Calculated properties

Within revTPSS, rhombohedral ZnSiN2 (R3m) is found to have an orientationally averaged effective hole mass (harmonic average) of 0.576 m0.
Within TPSS, hexagonal WC (P6_3mc) is found to have a mean density of states in a window of roughly ±0.4 eV centred on E_F of 0.488 states/eV per atom.
trigonal C3Si (P3m1) (+2.4% shear strain between [0001] and [1-100]) was studied in PBEsol, where its mean NN distance equals 1.641 Å, its shortest Si–X distance (X in the first shell) equals 1.779 Å and its longest Si–neighbour distance in the first coordination sphere equals 1.903 Å.
NbMoN2 (P-3m1) was studied in PET-OMAD-S (machine-learned potential), where its ΔH_f equals -0.9 eV atom⁻¹.
Sc2GaAlO6 (Cm) was studied in PBEsol, where its ΔH_f equals -3.0 eV atom⁻¹.
Experiment gives unstrained Mg3As2 (Pn-3m) a volume of 22.70 Å³/atom (diffraction). Within PBE+D3(BJ), trigonal Mg3As2 (+1% biaxial strain in the (10-10) plane) is found to have a V/N of 21 Å3/atom.
Within PBE, PdAuAgIn (R-3m) is found to have a ΔH_f of -0.2 eV atom⁻¹.
Cs2SnBr3I3 (Fmm2) was studied in PBEsol, where its lattice parameter a equals 11.14 Å, its b lattice parameter equals 11.22 Å, its cell parameter along the c axis equals 11.33 Å, its theoretical density equals 4.713 g/cc, its mean NN distance equals 3.001 Å and its shortest I–X distance (X in the first shell) equals 2.847 Å.
Pb3ZrSn2O9 (P4/mmm) (on the lattice of Pb3ZrTi2O9) was studied in PBEsol (remark: doubtful), where its orientationally averaged effective hole mass (harmonic average) equals 0.514 m0.
Zn2SeTe (R3m) was studied in PBEsol, where its theoretical density equals 5.568 g/cc, its mean NN distance equals 2.490 Å, its lattice parameter a equals 4.145 Å, its cell parameter along the c axis equals 20.29 Å and its mean distance between the zinc site and the 4 closest atoms equals 2.539 Å.
cubic Cs2NaFeF6 (Fm-3m) was studied in LDA, where its bulk modulus K equals 54 GPa.
Within PBE, orthorhombic Pb2HgSe3 (Immm) is found to have a V/N of 28 Å3/atom.
A 2D slab of Hf2Pt2Se3S5 (+3% biaxial strain in its plane) was studied in HSE06@PBE, where its VBM depth below vacuum equals 6.4 eV.
Within MACE-MPA-0 (machine-learned potential), cubic Ni2HgGe (Fm-3m) is found to have a softest optical mode frequency at q = 0 (negative if unstable) of 101.8 cm⁻¹.
Within PBE, orthorhombic AgAuSe (Cmme) is found to have an orientationally averaged effective hole mass (harmonic average) of 0.654 m0.
In the lab, Ti (P63/mmc) shows a density of 4508 kg/m³ (hexagonal) and a = 2.951, c = 4.679 Å. hcp Ti was studied in PBEsol, where its theoretical density equals 4.780 g/cc, its mean NN distance equals 2.835 Å, its lattice parameter a equals 2.896 Å, its cell parameter along the c axis equals 4.578 Å and its mean distance between the titanium site and the 12 closest atoms equals 2.866 Å.